Simulation summary

At the rev-vdW-DF2 level, trigonal Ge2SbAlTe5 (space group P3m1, No. 156) (at 1.5 GPa) shows an a-axis length of 4.146 Å, a c-axis length of 16.62 Å, a crystal density of 6.254 g/cm³, an average nearest-neighbor distance ⟨d_NN⟩ of 2.889 Å, a minimum distance from Ge to its nearest neighbors of 2.893 Å and a maximum first-shell bond length around germanium of 3.011 Å.
At the r²SCAN level, trigonal ordered ZnS0.625Se0.375 (space group P3m1, No. 156) (+2% (0001) biaxial strain) shows an a-axis length of 3.957 Å, a c-axis length of 25.13 Å, a crystal density of 4.484 g/cm³, an average nearest-neighbor distance ⟨d_NN⟩ of 2.370 Å, a minimum distance from Zn to its nearest neighbors of 2.334 Å and a maximum first-shell bond length around zinc of 2.459 Å.
At the PBEsol level, CoNiTi2O6 (space group R3) (+1.5% uniaxial strain along [0001]) shows an a-axis length of 4.991 Å, a c-axis length of 13.85 Å, a crystal density of 5.158 g/cm³, an average nearest-neighbor distance ⟨d_NN⟩ of 1.905 Å, a minimum distance from Ti to its nearest neighbors of 1.873 Å and a maximum first-shell bond length around titanium of 2.100 Å.
At the PBE level, orthorhombic CrFeHfGe2 (space group Pbcm, No. 57) shows an a-axis length of 7.715 Å, a unit-cell parameter b of 7.273 Å and a c-axis length of 5.134 Å.
At the r²SCAN level, Nb2Se5 (space group I4/mmm) (at 2 GPa) shows an a-axis length of 6.798 Å, a c-axis length of 11.48 Å, a crystal density of 3.636 g/cm³, an average nearest-neighbor distance ⟨d_NN⟩ of 2.415 Å and an avg. NN distance at the Se site (2 neighbors) of 2.437 Å.
At the PBE+D3(BJ) level, Au2BrI (space group Amm2) (+1% biaxial strain in the (010) plane) shows an a-axis length of 3.842 Å, a unit-cell parameter b of 6.965 Å, a c-axis length of 8.504 Å, a crystal density of 8.766 g/cm³, an average nearest-neighbor distance ⟨d_NN⟩ of 2.628 Å and a minimum distance from I to its nearest neighbors of 2.686 Å.
At the PBEsol level, monoclinic Pb2SnTiO6 (space group P21/c, No. 14) shows an a-axis length of 8.044 Å, a unit-cell parameter b of 5.632 Å, a c-axis length of 5.613 Å, a crystal density of 8.843 g/cm³, an average nearest-neighbor distance ⟨d_NN⟩ of 2.104 Å and a β (conventional cell) of 90.31 degrees.
According to r²SCAN, In7PAs6 (space group R3) has an a-axis length of 11.37 Å, a c-axis length of 10.53 Å, a crystal density of 5.426 g/cm³ and an average nearest-neighbor distance ⟨d_NN⟩ of 2.615 Å.
At the PBE level, tetragonal ordered Hf0.75Zr0.25O2 (space group P-4m2, No. 115) (+1.2% (001) biaxial strain) shows an a-axis length of 3.640 Å, a c-axis length of 10.44 Å, a crystal density of 9.062 g/cm³, an average nearest-neighbor distance ⟨d_NN⟩ of 2.079 Å, a minimum distance from Hf to its nearest neighbors of 2.077 Å and a maximum first-shell bond length around hafnium of 2.077 Å.
According to LDA, NbNiSi (space group F-43m) (at 6 GPa) has an a-axis length of 5.517 Å, a crystal density of 7.109 g/cm³, an average nearest-neighbor distance ⟨d_NN⟩ of 2.389 Å, a minimum distance from Nb to its nearest neighbors of 2.389 Å, a maximum first-shell bond length around niobium of 2.389 Å and a relative change in volume ΔV/V_0 of -2.734 %.
At the PBE+D3(BJ) level, trigonal ordered Hf0.2Ti0.8Se2 (space group P-3m1, No. 164) (at 3 GPa) shows an a-axis length of 3.479 Å, a c-axis length of 28.58 Å, a crystal density of 6.429 g/cm³, an average nearest-neighbor distance ⟨d_NN⟩ of 2.549 Å, a minimum distance from Hf to its nearest neighbors of 2.621 Å and a maximum first-shell bond length around hafnium of 2.621 Å.
According to PBEsol, 4H-SiC (space group P63mc) has an a-axis length of 3.083 Å, a c-axis length of 10.10 Å, a crystal density of 3.204 g/cm³, an average nearest-neighbor distance ⟨d_NN⟩ of 1.888 Å, a minimum distance from Si to its nearest neighbors of 1.887 Å and a maximum first-shell bond length around silicon of 1.898 Å. As measured, it has a = 3.08 Å (4H, may contain about 1 at% Al, X-ray diffraction) and a density of 3.21 g/cm³ (mixed 4H and 6H, ceramic, sintered with 1.5 wt% C added, about 0.6 wt% O in powder).
At the PBEsol level, rhombohedral PbTiN2 (space group R-3m, No. 166) (at 15 GPa) shows an a-axis length of 3.072 Å, a c-axis length of 17.37 Å, a crystal density of 9.931 g/cm³, an average nearest-neighbor distance ⟨d_NN⟩ of 2.189 Å and an avg. NN distance at the Pb site (6 neighbors) of 2.548 Å.
At the PBEsol level, a two-dimensional crystal of PtSSe shows an a-axis length of 3.614 Å, an average nearest-neighbor distance ⟨d_NN⟩ of 2.426 Å and a separation of the outermost nuclei along the surface normal of 2.519 Å.
According to PBEsol, hexagonal Bi2InGaO6 (space group P-6m2, No. 187) (at 4.5 GPa) has an a-axis length of 3.638 Å, a c-axis length of 12.16 Å, a crystal density of 8.317 g/cm³, an average nearest-neighbor distance ⟨d_NN⟩ of 2.073 Å, a minimum distance from In to its nearest neighbors of 2.099 Å and a maximum first-shell bond length around indium of 2.101 Å.
At the PBE level, ScCuMn2S4 (space group P4/mmm) (at 4 GPa) shows an a-axis length of 4.334 Å, a c-axis length of 6.555 Å, a crystal density of 4.675 g/cm³, an average nearest-neighbor distance ⟨d_NN⟩ of 2.320 Å, a minimum distance from Sc to its nearest neighbors of 2.734 Å and a maximum first-shell bond length around scandium of 2.734 Å.
According to PBEsol, monoclinic ordered Ge1.5Si1.5N4 (space group Cc, No. 9) (-0.5% (100) biaxial strain) has an a-axis length of 8.054 Å, a unit-cell parameter b of 13.76 Å, a c-axis length of 5.747 Å, a crystal density of 4.318 g/cm³, an average nearest-neighbor distance ⟨d_NN⟩ of 1.765 Å and a minimum distance from N to its nearest neighbors of 1.734 Å.
At the PBE+D3(BJ) level, AuO2 (space group Cmcm) (+3% biaxial strain in the (001) plane) (remark: doubtful) shows an a-axis length of 3.175 Å, a unit-cell parameter b of 10.92 Å, a c-axis length of 4.867 Å, an average nearest-neighbor distance ⟨d_NN⟩ of 2.038 Å, a minimum distance from Au to its nearest neighbors of 2.038 Å and a maximum first-shell bond length around gold of 2.038 Å.
According to PBE, trigonal Ti2NbN3 (space group P-3m1, No. 164) has an a-axis length of 3.033 Å, a c-axis length of 7.523 Å, a crystal density of 6.391 g/cm³, an average nearest-neighbor distance ⟨d_NN⟩ of 2.136 Å, a minimum distance from Ti to its nearest neighbors of 2.118 Å and a maximum first-shell bond length around titanium of 2.138 Å.
According to PBE, cubic strontium stannate (under uniaxial strain of +1% in the [111] direction) has an a-axis length of 4.119 Å, a crystal density of 6.045 g/cm³, an average nearest-neighbor distance ⟨d_NN⟩ of 2.227 Å, a minimum distance from Sr to its nearest neighbors of 2.900 Å, a maximum first-shell bond length around strontium of 2.925 Å and a mean transverse strain ε_trans of -0.259 %. When unstrained SrSnO3 (orthorhombic, Pnma) is measured, the density is 6.56 g/cm³ (powder, X-ray density).
According to PBEsol, clinopyroxene-type lithium metavanadate (under uniaxial strain of +3% in the [001] direction) has an a-axis length of 10.18 Å, a unit-cell parameter b of 8.180 Å, a c-axis length of 6.000 Å, a crystal density of 3.029 g/cm³, an average nearest-neighbor distance ⟨d_NN⟩ of 1.738 Å and a minimum distance from Li to its nearest neighbors of 1.975 Å. In experiments on LiVO3 (C2/c), a = 10.155, b = 8.421, c = 5.881 Å (powder XRD, on the paper's own axes). In experiments on unstrained LiVO3 (monoclinic, C2/c), the density is 3.0005 g/cm³.
At the PBEsol level, tetragonal Ba2ZrTiO6 (space group P4/mmm, No. 123) shows an a-axis length of 4.105 Å, a c-axis length of 8.141 Å, a crystal density of 6.169 g/cm³, an average nearest-neighbor distance ⟨d_NN⟩ of 2.175 Å, a minimum distance from O to its nearest neighbors of 1.940 Å and a maximum first-shell bond length around oxygen of 2.130 Å.
According to PBEsol, monoclinic CaHfNi4Si4 (space group C2/m, No. 12) (under uniaxial strain of +1% in the [100] direction) has an a-axis length of 10.34 Å, a unit-cell parameter b of 3.817 Å, a c-axis length of 7.652 Å, a crystal density of 6.710 g/cm³, an average nearest-neighbor distance ⟨d_NN⟩ of 2.379 Å and a minimum distance from Ni to its nearest neighbors of 2.226 Å.
According to r²SCAN, tetragonal CoNi4Si10 (space group I4/m, No. 87) (at 10 GPa) has an a-axis length of 8.319 Å, a c-axis length of 5.260 Å, a crystal density of 5.242 g/cm³, an average nearest-neighbor distance ⟨d_NN⟩ of 2.268 Å, a minimum distance from Si to its nearest neighbors of 2.266 Å and a maximum first-shell bond length around silicon of 2.286 Å.